Simulation summary

Task: estimate the r2SCAN result for tetragonal CaFeRhAs2 (space group I-4m2).
Answer: volume 18.0 Å³ per atom

Task: estimate the r2SCAN result for orthorhombic Tl3MnFeS4 (space group Cmm2).
Answer: volume 26.1 Å³ per atom

Task: estimate the r2SCAN result for monoclinic LiEuAlF6 (space group P21/c).
Answer: volume 12.4 Å³ per atom

Task: estimate the PBE result for zinc-blende HgSe (space group F-43m).
Answer: volume 30.7 Å³ per atom
In experiments on it, the volume is 27.98 Å³/atom (diffraction).

Task: estimate the r²SCAN+U result for tetragonal CoMoAs2O6 (space group I-42d).
Answer: volume 15.2 Å³ per atom

Q: What does r²SCAN+rVV10 give for hexagonal Zr2N2Se (space group P63/mmc)?
A: The volume is 15.2 Å³ per atom.

Q: What does PBE give for monoclinic Rb2Tl3Hf2F13 (space group C2/m)?
A: The volume is 19.8 Å³ per atom.

Task: estimate the r²SCAN+rVV10 result for tetragonal ordered Rb0.2Na0.8Br (space group I-4).
Answer: volume 37.2 Å³ per atom

Task: estimate the r2SCAN result for SrCaHf2O6 (space group R3).
Answer: volume 14.1 Å³ per atom

Q: What does r²SCAN+rVV10 give for orthorhombic Li3BaCuSe3 (space group Pmm2)?
A: The volume is 20.2 Å³ per atom.

Task: estimate the r2SCAN result for NaCl-type argentous fluoride.
Answer: volume 14.9 Å³ per atom
When AgF (Fm-3m) is measured, the volume is 14.89 Å³/atom (diffraction).

Q: What does r²SCANh give for orthorhombic SrMgH4 (space group Cmc21)?
A: The volume is 12.4 Å³ per atom.

Q: What does r2SCAN give for tetragonal La2FeSb4 (space group P-4m2)?
A: The volume is 28.6 Å³ per atom.

Task: estimate the r2SCAN result for BaCu3O4 (space group P4/mmm).
Answer: volume 14.9 Å³ per atom
In experiments on BaCu3O4 (Cmmm), the volume is 14.97 Å³/atom (diffraction).

Q: What does r²SCAN+rVV10 give for monoclinic KNaPbCl6 (space group P21)?
A: The volume is 26.9 Å³ per atom.

Q: What does PBE give for LaNi3B2 (space group P6/mmm)?
A: The volume is 11.9 Å³ per atom.

Q: What does r²SCAN+U give for CaFeF6 (space group P-1)?
A: The volume is 13.8 Å³ per atom.

Q: What does r2SCAN give for trigonal CaMgBeP2 (space group P3m1)?
A: The volume is 19.0 Å³ per atom.

Q: What does PBE give for cubic Zr2CuCd (space group Fm-3m)?
A: The volume is 19.8 Å³ per atom.

Q: What does r2SCAN give for MgMnBi2 (space group P-3m1)?
A: The volume is 25.9 Å³ per atom.

Task: estimate the PBE result for orthorhombic Sm3Rh (space group Pnma).
Answer: volume 28.6 Å³ per atom

Q: What does r2SCAN give for tetragonal SrFeSi (space group P4/nmm)?
A: The volume is 24.1 Å³ per atom.

Q: What does r2SCAN give for orthorhombic RbCaBi (space group Pnma)?
A: The volume is 39.9 Å³ per atom.

Q: What does r²SCAN+rVV10 give for rhombohedral NaInSe2 (space group R-3m)?
A: The volume is 23.6 Å³ per atom.
In the lab, it shows a volume of 23.79 Å³/atom (diffraction).